DFT (PBEsol) gives fcc Zr a volumetric mass density of 6.804 g/cm3, a mean NN distance of 3.158 angstrom and an a-axis lattice constant of 4.466 angstrom. In experiments on Zr (P63/mmc), the density is 6500 kg/m³ (343 K).
r2SCAN meta-GGA predicts that MnIr (P4/mmm, #123) (biaxial ε_∥ = +1.5%, (001) plane) has a net spin moment of 0.00 Bohr magnetons per atom.
rVV10 gives Cu₂MgCl₆ (C2/m, #12) a net spin moment of 0.22 Bohr magnetons per atom.
EAM (force field) predicts that Cu₃AgPd₂ (Fddd, #70) has a mean atomic volume of 13.9 Å³ per atom.
r2SCAN meta-GGA gives Ag₂BaGeSSe₃ (Cm, #8) (ε_[100] = -2.25%, uniaxial) a mean atomic volume of 25.8 Å³ per atom.
MACE-MPA-0 (machine-learned potential) gives TbNaTe₂ (R-3m, #166) an elastic stiffness coefficient c44 of 14.74 GPa, a ν_H of 0.229, a longitudinal sound speed in the polycrystalline material of 3.017 km/s, a polycrystalline shear wave velocity of 1.789 km/s and a Debye characteristic temperature from elastic data of 184.7 K.
SevenNet-l3i5 (machine-learned potential) gives Rh₃Li₂NaS₆ (R-3, #148) (ε_[0001] = +0.8%, uniaxial) an elastic strain energy of 0.242 meV atom⁻¹ and a longitudinal stress in uniaxial tension (+) or compression (−) of 0.562 GPa.
HSE06 hybrid DFT gives TaLaN₂O (Fmmm, #69) (biaxial ε_∥ = +1%, (100) plane) a theoretical minimum vertical band gap of 1.643 eV, an elastic strain energy of 4.025 meV atom⁻¹ and an average in-plane stress (tensile positive) of 5.184 GPa. As measured, unstrained TaLaN2O (alloy, Imma) has a band gap of 2.0 eV (optical measurement).